DFT results

[LDA] CdHgSeTe (Pmm2, #25), -1.5% (010) biaxial strain: theoretical energy band gap = 0.0 eV
[GGA-PBEsol] PbZrSn₂O₆ (P4/mmm, #123) (remark: doubtful: it includes the strain energy of another functional's geometry): formation enthalpy = -1.6 eV atom⁻¹
[PET-OMat-S (machine-learned potential)] ordered Zr₀.₅Hf₀.₅Ge (Immm, #71): formation enthalpy = -0.5 eV atom⁻¹
[MACE-MPA-0 (machine-learned potential)] SnHfSr₂O₆ (P4/mmm, #123), initialized in the P4/mmm phase: mean atomic volume = 14 Å³/atom
[PET-OMAD-S (machine-learned potential)] CdSnTe₂ (P4/mmm, #123): mean atomic volume = 29 Å³/atom
[PET-OMAD-S (machine-learned potential)] Au₂KBN₂ (I4/mmm, #139): frequency of the lowest Γ-point optical mode (negative values denote imaginary frequencies) = -166.8 cm^-1
[GGA-PBEsol] ordered Sn₀.₅Ge₀.₂₅Si₀.₂₅ (R3m, #160), +1.2% (0001) biaxial strain: E_strain = 3.110 meV/atom, mean in-plane stress (negative in compression) = 1.458 GPa
[GGA-PBEsol] GaAuMg (P6̄2m, #189): density = 9.383 g/cm³, mean nearest-neighbour distance = 2.726 Å, a-axis length = 7.648 Å, lattice constant c = 3.050 Å, average distance from the Au site to its 15 nearest neighbors = 3.106 Å [measured: a = 7.368, c = 3.374 Å (296 K, X-ray diffraction)]